- Sc4C2SbAs in P-6m2: r²SCAN a 3.428 angstrom, c 13.59 angstrom, ρ 4.810 g/cm^3, ⟨d_NN⟩ 2.472 angstrom, d_min(As–first shell) 2.789 angstrom, d_max from As to its first coordination shell 2.789 angstrom
- Cu3Al5 in C2/m, at 8 GPa: r²SCAN a 11.14 angstrom, unit-cell parameter b 2.711 angstrom, c 8.612 angstrom, ρ 5.154 g/cm^3, ⟨d_NN⟩ 2.528 angstrom, d_min(Cu–first shell) 2.527 angstrom
- Cd2Hg3Se2TeS2 in Pm, at p = 1.5 GPa: r²SCAN a 7.469 angstrom, unit-cell parameter b 4.306 angstrom, c 17.74 angstrom, ρ 6.911 g/cm^3, ⟨d_NN⟩ 2.590 angstrom, d_min(Te–first shell) 2.770 angstrom
- VMo6Cr in Cmmm: r²SCAN a 6.206 angstrom, unit-cell parameter b 8.739 angstrom, c 4.378 angstrom, ρ 9.491 g/cm^3, ⟨d_NN⟩ 2.678 angstrom
- Ta2W3 in R-3m: r²SCAN a 4.548 angstrom, c 13.92 angstrom, ρ 18.25 g/cm^3, ⟨d_NN⟩ 2.771 angstrom, d_min(Ta–first shell) 2.773 angstrom, d_max from Ta to its first coordination shell 2.808 angstrom
- NaBaVF6 in P312: HSE a 5.638 angstrom, c 5.419 angstrom, ρ 3.621 g/cm^3, ⟨d_NN⟩ 2.061 angstrom, d_min(F–first shell) 1.950 angstrom, d_max from F to its first coordination shell 1.950 angstrom
- PdInF6 in P-1: r²SCAN a 5.033 angstrom, unit-cell parameter b 5.088 angstrom, c 5.578 angstrom, ρ 5.121 g/cm^3, ⟨d_NN⟩ 1.995 angstrom, d_min(Pd–first shell) 1.966 angstrom
- monoclinic arsenic(III) telluride: r2SCAN+D3(BJ) a 14.56 angstrom, unit-cell parameter b 4.019 angstrom, c 9.953 angstrom, ρ 6.098 g/cm^3, ⟨d_NN⟩ 2.706 angstrom, angle β between the conventional lattice vectors a and c 94.99 degrees; vs measured: a = 14.4 Å (300 K, on the paper's own axes), density = 6.25 g/cm³ (monoclinic)
- Sn3Pb3C4Ge2 in Pmm2: r²SCAN a 3.843 angstrom, unit-cell parameter b 3.939 angstrom, c 16.85 angstrom, ρ 7.621 g/cm^3, ⟨d_NN⟩ 2.356 angstrom, d_min(Ge–first shell) 2.563 angstrom
- In4B3P7 in Imm2: r²SCAN a 3.666 angstrom, unit-cell parameter b 25.67 angstrom, c 5.560 angstrom, ρ 4.497 g/cm^3, ⟨d_NN⟩ 2.171 angstrom, d_min(P–first shell) 1.989 angstrom
- D019 Ti3In in P63/mmc: r²SCAN a 5.903 angstrom, c 4.774 angstrom, ρ 5.958 g/cm^3, ⟨d_NN⟩ 2.929 angstrom, d_min(In–first shell) 2.939 angstrom, d_max from In to its first coordination shell 2.951 angstrom; vs measured: a = 5.92 Å (D0_19 (Ni3Sn type), 298 K, X-ray diffraction)
- Gd3Sn7 in Cmmm: GGA-PBEsol a 4.368 angstrom, unit-cell parameter b 26.28 angstrom, c 4.416 angstrom, ρ 8.534 g/cm^3, ⟨d_NN⟩ 3.090 angstrom; vs measured: a = 4.46, b = 26.516, c = 4.382 Å (diffraction, on the paper's own axes)
- Zr2TiZn3 in P4/mmm: r²SCAN a 3.246 angstrom, c 9.844 angstrom, ρ 6.828 g/cm^3, ⟨d_NN⟩ 2.787 angstrom
- iron disilicide in Cmce, (010) biaxial strain, ε = -2%: HSE a 9.582 angstrom, unit-cell parameter b 7.733 angstrom, c 7.573 angstrom, ρ 5.303 g/cm^3, ⟨d_NN⟩ 2.276 angstrom, d_min(Fe–first shell) 2.274 angstrom; vs measured: FeSi2 (Cmce): a = 9.879, b = 7.801, c = 7.837 Å (polycrystal, 295 K, powder X-ray diffraction, on the paper's own axes); unstrained FeSi2 (Cmce): density = 4.94 g/cm³ (298 K, X-ray density)
- diarsenic trisulfide in P-1, (001) biaxial strain, ε = -1%: HSE06+D3 a 5.741 angstrom, unit-cell parameter b 8.768 angstrom, c 10.71 angstrom, ρ 3.233 g/cm^3, ⟨d_NN⟩ 2.249 angstrom, d_min(As–first shell) 2.242 angstrom; vs measured: As2S3 (P-1): a = 5.758, b = 8.717, c = 10.268 Å (single crystal, single-crystal X-ray diffraction, on the paper's own axes); unstrained As2S3 (orpiment, P21/c): density = 3.5 g/cm³ (specific gravity of mineral)
- Mn6Bi2P in P-62m, nonmagnetic calculation: GGA-PBEsol a 6.428 angstrom, c 3.565 angstrom, ρ 10.13 g/cm^3, ⟨d_NN⟩ 2.324 angstrom
- IrNi5 in C2/m, +1.6% uniaxial strain along [001]: GGA-PBEsol a 7.941 angstrom, unit-cell parameter b 3.500 angstrom, c 5.086 angstrom, ρ 12.07 g/cm^3, ⟨d_NN⟩ 2.482 angstrom, d_min(Ir–first shell) 2.500 angstrom
- SrScAgTe3 in P2_1/m: r²SCAN a 8.680 angstrom, unit-cell parameter b 4.335 angstrom, c 9.901 angstrom, ρ 5.747 g/cm^3, ⟨d_NN⟩ 2.950 angstrom, angle β between the conventional lattice vectors a and c 104.9 degrees
- RhNiCuAl2 in P3m1, at 3 GPa: GGA-PBEsol a 3.954 angstrom, c 5.002 angstrom, ρ 6.842 g/cm^3, ⟨d_NN⟩ 2.403 angstrom
- C10H10Cl4N2Pt in C2/m, at 3 GPa: r2SCAN+D3(BJ) a 9.588 angstrom, unit-cell parameter b 11.38 angstrom, c 6.611 angstrom, ρ 2.971 g/cm^3, ⟨d_NN⟩ 1.319 angstrom, d_min(Cl–first shell) 2.294 angstrom; vs measured: C10H10Cl4N2Pt (C2/m): b = 11.695 Å (single crystal, 173 K, single-crystal X-ray diffraction, on the paper's own axes)
- K2Ge2F4ICl in Pm: r²SCAN a 6.120 angstrom, unit-cell parameter b 6.322 angstrom, c 7.130 angstrom, ρ 2.997 g/cm^3, ⟨d_NN⟩ 2.157 angstrom, angle β between the conventional lattice vectors a and c 112.0 degrees
- Pt2Ni3B2 in C2/m, at 4.5 GPa: r²SCAN a 7.982 angstrom, unit-cell parameter b 3.013 angstrom, c 6.491 angstrom, ρ 13.54 g/cm^3, ⟨d_NN⟩ 2.089 angstrom, d_min(Pt–first shell) 2.215 angstrom
- GaAl2B2Sb5 in R3m, R3m order with 40% unlike pairs: r²SCAN a 4.103 angstrom, c 51.04 angstrom, ρ 5.050 g/cm^3, ⟨d_NN⟩ 2.454 angstrom
- trirutile copper(II) tantalate, uniaxial strain ∥ [110]: -4.5%: r²SCAN a 4.672 angstrom, c 9.264 angstrom, ρ 8.576 g/cm^3, ⟨d_NN⟩ 1.968 angstrom, d_min(Cu–first shell) 1.948 angstrom, d_max from Cu to its first coordination shell 2.188 angstrom